cubic lithium gallium germanide LiGa2Ge in Fm-3m, #225 was studied in PBEsol, where its lowest zone-centre optic mode frequency (negative when imaginary) equals 98.49 cm⁻¹.
rhombohedral Al4C3 in R-3m was studied in LDA, where its volume equals 11.3 A^3/atom. Experimentally, it has a volume of 11.42 Å³/atom (diffraction).